Computed values

1. Nb<sub>2</sub>W<sub>2</sub>SSe<sub>7</sub> [P3m1]: LDA N(E) within ~0.4 eV of E<sub>F</sub> 0.388 states/eV per atom
2. V4S3Se3Te2 [Pm]: PBE+D3(BJ) N(E) within ~0.4 eV of E<sub>F</sub> 0.588 states/eV per atom, spin polarisation near the Fermi level -25.08 %, maximum local spin moment 0.769 Bohr magnetons
3. ordered Sn<sub>0.375</sub>Ge<sub>0.625</sub> [Pm], at 1 GPa: LDA N(E) within ~0.4 eV of E<sub>F</sub> 0.089 states/eV per atom
4. WCr<sub>2</sub>B<sub>3</sub> [Cmcm]: r2SCAN N(E) within ~0.4 eV of E<sub>F</sub> 0.571 states/eV per atom
5. CrN (chromium nitride) [I4/mmm]: r2SCAN (remark: doubtful) N(E) within ~0.4 eV of E<sub>F</sub> 0.107 states/eV per atom
6. VReS3Se [P3m1], keeping the SnReS3Se lattice: r2SCAN+rVV10 N(E) within ~0.4 eV of E<sub>F</sub> 0.380 states/eV per atom, spin polarisation near the Fermi level 37.49 %, maximum local spin moment 1.268 Bohr magnetons
7. ordered Si<sub>3.5</sub>Ge<sub>0.5</sub>C<sub>3</sub> [R3m], at 2 GPa: r2SCAN+rVV10 (remark: doubtful) N(E) within ~0.4 eV of E<sub>F</sub> 0.114 states/eV per atom
8. HfWN<sub>2</sub> [P-6], biaxially strained by -2.25% in the (0001) plane: PBE N(E) within ~0.4 eV of E<sub>F</sub> 0.150 states/eV per atom, avg. in-plane stress (+ = tension) -14.74 GPa
9. V3ReS8 [P-6m2], pressurized to 1.5 GPa: PBE+D3(BJ) N(E) within ~0.4 eV of E<sub>F</sub> 0.610 states/eV per atom, spin polarisation near the Fermi level -11.00 %, maximum local spin moment 0.715 Bohr magnetons
10. InB<sub>2</sub>P<sub>3</sub> [Cmcm]: LDA N(E) within ~0.4 eV of E<sub>F</sub> 0.253 states/eV per atom
11. In<sub>6</sub>As [R-3m]: PBE N(E) within ~0.4 eV of E<sub>F</sub> 0.451 states/eV per atom
12. Pd<sub>3</sub>Ni<sub>4</sub> [R-3m], ferromagnetic: PBE N(E) within ~0.4 eV of E<sub>F</sub> 1.542 states/eV per atom, spin polarisation near the Fermi level -52.57 %, maximum local spin moment 0.754 Bohr magnetons
13. Pb<sub>3</sub>HfNb<sub>2</sub>O<sub>9</sub> [Cmmm]: LDA N(E) within ~0.4 eV of E<sub>F</sub> 0.305 states/eV per atom
14. ordered PtSe<sub>1.25</sub>Te<sub>0.75</sub> [P3m1]: LDA N(E) within ~0.4 eV of E<sub>F</sub> 0.332 states/eV per atom
15. Fe<sub>4</sub>WTeO<sub>12</sub> [Cmmm]: PBEsol N(E) within ~0.4 eV of E<sub>F</sub> 0.477 states/eV per atom, spin polarisation near the Fermi level -59.65 %, maximum local spin moment 0.966 Bohr magnetons
16. W<sub>5</sub>N<sub>6</sub> [P6<sub>3</sub>/mcm], same cell size and shape as Ta<sub>5</sub>N<sub>6</sub>: PBE N(E) within ~0.4 eV of E<sub>F</sub> 0.452 states/eV per atom
17. PbSi<sub>5</sub>C<sub>5</sub>Sn [P3m1]: r2SCAN (remark: doubtful) N(E) within ~0.4 eV of E<sub>F</sub> 0.128 states/eV per atom
18. NbWMo<sub>2</sub>Se<sub>8</sub> [Pmm2], biaxially strained by -0.8% in the (010) plane: optB88-vdW (remark: doubtful) N(E) within ~0.4 eV of E<sub>F</sub> 0.269 states/eV per atom
19. Nb<sub>2</sub>MoReS<sub>8</sub> [Pmm2], uniaxial [100] strain of -0.8%: LDA N(E) within ~0.4 eV of E<sub>F</sub> 0.248 states/eV per atom
20. TaNbN2 [Cm], -3% biaxial strain in the (010) plane: PBEsol N(E) within ~0.4 eV of E<sub>F</sub> 0.499 states/eV per atom, energy difference ΔE with respect to the unstrained lattice 18.59 meV/atom, avg. in-plane stress (+ = tension) -7.003 GPa
21. Fe<sub>3</sub>SSe<sub>2</sub> [P-6m2]: PBE N(E) within ~0.4 eV of E<sub>F</sub> 1.125 states/eV per atom, spin polarisation near the Fermi level -42.35 %, maximum local spin moment 2.648 Bohr magnetons
22. Mn3Co6Ga2Ge [P-3m1]: PBE N(E) within ~0.4 eV of E<sub>F</sub> 0.477 states/eV per atom, maximum local spin moment 2.676 Bohr magnetons
23. FeZnSSe [Cm], +0.8% biaxial strain in the (001) plane: vdW-DF-cx (remark: doubtful) N(E) within ~0.4 eV of E<sub>F</sub> 0.719 states/eV per atom
24. ordered CoGe<sub>0.625</sub>Si<sub>0.375</sub> [R3], at 6 GPa: revPBE N(E) within ~0.4 eV of E<sub>F</sub> 0.427 states/eV per atom
25. NbMoCN [P3m1], P3m1 order with 25% unlike pairs: r2SCAN N(E) within ~0.4 eV of E<sub>F</sub> 0.318 states/eV per atom
26. kagome LuMn<sub>6</sub>Sn<sub>6</sub> [P6/mmm]: r2SCAN N(E) within ~0.4 eV of E<sub>F</sub> 0.528 states/eV per atom, spin polarisation near the Fermi level -13.39 %, maximum local spin moment 2.623 Bohr magnetons; vs measured: ordered moment = 2.14 μB (for Mn, 2 K, neutron diffraction)
27. TiPt3S6Se2 [P3m1], -1.2% biaxial strain in the (0001) plane: GFN1-xTB (tight binding) N(E) within ~0.4 eV of E<sub>F</sub> 0.646 states/eV per atom, energy difference ΔE with respect to the unstrained lattice 1.630 meV/atom, avg. in-plane stress (+ = tension) -1.069 GPa
28. TaSTe [F-43m], same cell size and shape as ReSTe: revPBE (remark: doubtful) N(E) within ~0.4 eV of E<sub>F</sub> 0.665 states/eV per atom
29. Co<sub>2</sub>Ni<sub>2</sub>SiGe [Pm], uniaxial ε_[001] = +1.5%, ε<sub>⊥</sub> = 0: revPBE (remark: doubtful) N(E) within ~0.4 eV of E<sub>F</sub> 0.761 states/eV per atom
30. Nb<sub>3</sub>WO<sub>8</sub> [P2/m]: LAK N(E) within ~0.4 eV of E<sub>F</sub> 0.419 states/eV per atom
31. Fe<sub>3</sub>Co<sub>4</sub>Ni<sub>2</sub>Ge<sub>3</sub> [P-3m1], same cell size and shape as Fe<sub>3</sub>Co<sub>4</sub>Ni<sub>2</sub>Si<sub>3</sub>: LDA N(E) within ~0.4 eV of E<sub>F</sub> 1.087 states/eV per atom, spin polarisation near the Fermi level -53.96 %, maximum local spin moment 2.601 Bohr magnetons
32. WNbAl10 [P312]: PBE (remark: doubtful) N(E) within ~0.4 eV of E<sub>F</sub> 0.297 states/eV per atom